First-principles data

| compound | space group | case | theory | computed band gap [eV] | lab value |
|---|---|---|---|---|---|
| BaTiP₂ | P4/nmm | - | SOGGA | 0.00 | - |
| BaPb₃ | R3̄m | [0001] axis strained uniaxially by +1.5% | PBEsol+D3(BJ) | 0.00 | unstrained BaPb3 (R-3m): band gap = 0 eV (a metal, no gap) |